Cd3Al2P4 (space group C2/c, #15) by PBEsol (remark: doubtful) → mean electronic dielectric constant ε∞ 12.50, zero-frequency electronic refractive index (directional average) 3.535
rhombohedral LaFeO3 (space group R-3c), +1% uniaxial strain along [11-20] by PBEsol (remark: doubtful) → cell volume per atom 11.2 A^3/atom [experiment: unstrained LaFeO3 (Pnma): volume 12.14 Å³/atom (275 K, diffraction)]
Ba2FeO5 (space group I4mm, #107), all spins aligned parallel by PBEsol (remark: doubtful: the average over energy may be far from the value at the Fermi level itself, and can even change the other way) → DOS within ~0.4 eV of EF 0.458 states/eV per atom
Sr2ZrSnO6 (space group C2/m, #12) by SevenNet-0 (machine-learned potential) (remark: without LO-TO splitting) → highest Γ-point phonon frequency 734 cm-1
brunogeierite (GeFe2O4), biaxial ε∥ = -2%, (111) plane by r2SCAN → lattice constant a 8.358 Å, density 5.660 g/cc, mean nearest-neighbour distance 1.867 Å, shortest Fe nearest-neighbour distance 2.099 Å, maximum distance from Fe to its first-shell neighbors 2.139 Å, (111) out-of-plane strain 2.885 % [experiment: unstrained GeFe2O4 (spinel, Fd-3m): a = 8.411 Å (normal spinel); unstrained GeFe2O4 (spinel, Fd-3m): density 5.51 g/cm³ (calculated from cell)]
Sr2Au3AlGe4 (space group P-4m2, #115), uniaxially strained by +1.6% along [001], zero transverse strain by LAK → DOS within ~0.2 eV of EF 0.284 states/eV per atom
Hf3Zr3PtSb2 (space group P-62m, #189), biaxial ε∥ = -1%, (11-20) plane by r2SCAN → DOS within ~0.2 eV of EF 0.528 states/eV per atom, energy relative to the unstrained structure 3.068 meV per atom, ⟨σ∥⟩ (tension positive) -2.327 GPa
Sr3PtAl2InSb2 (space group Amm2, #38) by PBEsol → heat of formation -0.73 eV per atom
ordered Hg0.5Mg0.5Se (space group R3m, #160) by LDA → cell volume per atom 26.6 A^3/atom
W4MoGe3 (space group I4/mcm, #140) by r2SCAN → bulk elastic modulus 253 GPa
ScCuPb (space group P-62m, #189), +1.6% biaxial strain parallel to (10-10), zero out-of-plane strain by PBEsol → DOS within ~0.2 eV of EF 0.227 states/eV per atom, energy relative to the unstrained structure 5.675 meV per atom, ⟨σ∥⟩ (tension positive) 3.058 GPa
Al7P6Sb (space group Cm, #8), P = 2 GPa by r2SCAN → lattice constant a 12.95 Å, b lattice parameter 3.909 Å, unit cell dimension c 11.72 Å, density 2.791 g/cc, mean nearest-neighbour distance 2.369 Å, shortest Sb nearest-neighbour distance 2.569 Å
Ni2Pd8Ga (space group C2/m, #12), without spin polarization by LDA → calculated band gap 0.00 eV
ordered WS0.5SeTe0.5 (space group P3m1, #156), biaxial ε∥ = -0.8%, (0001) plane by GW (G₀W₀@r2SCAN) → calculated band gap 1.30 eV
Pt5AgSi (space group P4/mmm) by HSE06 → DOS within ~0.2 eV of EF 0.606 states/eV per atom, G_VRH 66.24 GPa, Young's modulus (Voigt–Reuss–Hill average) 180.2 GPa, C11 282.9 GPa, C12 209.9 GPa, C13 167.3 GPa
carbon dioxide (space group Pbcn, #60), P = 0.5 GPa by r2SCAN+D3(BJ) → CBM effective mass 0.71 m_0
Ba2ScMoO6 (space group Fm-3m, #225) by vdW-DF-cx (remark: doubtful: it includes the strain energy of another functional's geometry) → heat of formation -3.17 eV per atom
Co2PtCu8 (space group C2/m) by PBEsol+DMFT → max. long-lived d moment (PM state) 1.314 μB, largest unscreened (instantaneous) d-shell local moment 1.722 μB, ratio of the quasiparticle effective mass to the band mass 4.116
TaNbVN3 (space group P3m1, #156), biaxial ε∥ = +1.5%, (0001) plane by WC → DOS within ~0.2 eV of EF 0.152 states/eV per atom, energy relative to the unstrained structure 10.17 meV per atom, ⟨σ∥⟩ (tension positive) 10.86 GPa
MnHg3Se4 (space group P-43m) by r2SCAN+rVV10 → cell volume per atom 28.1 A^3/atom
TiIrGe (space group P-62m, #189) by PBEsol → bulk elastic modulus 215 GPa
C18H12N4 (space group P-1, #2) by HSE06+D3(BJ) → calculated smallest direct gap 2.184 eV
Al8Ge (space group I4/mmm) by PET-MAD-S 1.6 (machine-learned potential) → C44 29.00 GPa, Poisson's ratio νH in the Hill approximation 0.362, polycrystalline P-wave velocity 5.888 km s⁻¹, isotropic aggregate VS 2.735 km s⁻¹, Debye temperature (elastic) 362.7 K
NiPd2Fe (space group P4/mmm, #123) by HSE06 → DOS within ~0.2 eV of EF 0.484 states/eV per atom, spin polarization ratio near the Fermi energy -55.53 %, maximum atom-resolved spin moment 3.698 μB